Calculated properties

| crystal | space group | system | functional | remark | result | experiment |
|---|---|---|---|---|---|---|
| FeRuBi2O6 | R3 | ε_[0001] = -1.6%, uniaxial | PBE | - | mean ε_trans 0.357 % | - |
| InSc4YN6 | C2 | - | revPBE | doubtful: it includes the strain energy of another functional's geometry | ΔHf -1.54 eV/atom | - |
| SnSeTe | Pm | constrained to the MoSeTe lattice | PBE+D3(BJ) | - | ⟨dNN⟩ 2.749 Å; mean distance between the tin site and the 8 closest atoms 2.976 Å | - |
| Ir2RuWO8 | Cmmm | -0.5% (010) biaxial strain | r2SCAN | - | density of states within about 0.4 eV of the Fermi energy 0.335 states/eV per atom | - |
| PdRuMn6 | P-6m2 | - | WC | doubtful: it includes the strain energy of another functional's geometry | ΔHf 0.01 eV/atom | - |
| Sn2PbBaO6 | P4/mmm | - | PBEsol | - | second-order elastic constant C33 287.5 GPa; second-order elastic constant C44 84.89 GPa | - |
| γ-P3N5 | Imm2 | -1.2% uniaxial strain along [001] | optB88-vdW | - | volume per atom 9.3 Å^3/atom | unstrained P3N5 (Imm2): volume 9.25 Å³/atom (diffraction) |
| SbNb2VO10 | Pm | - | WC | - | calculated minimum direct band gap 1.142 eV | - |
| GdB3C3 | R3m | - | PBEsol | - | ΔHf -0.12 eV/atom | - |
| CrNaP2S7 | C2 | -1.2% (001) biaxial strain | PBE | - | net spin moment 0.27 μB per atom | - |
| Li2VNbO6 | Fm-3m | - | r2SCAN | doubtful | electron band mass 0.44 m_e | - |
| Bi2Ag2SO3 | Imm2 | constrained to the Na2Bi2SO3 lattice | revTPSS | - | calculated band gap Eg 0.61 eV | - |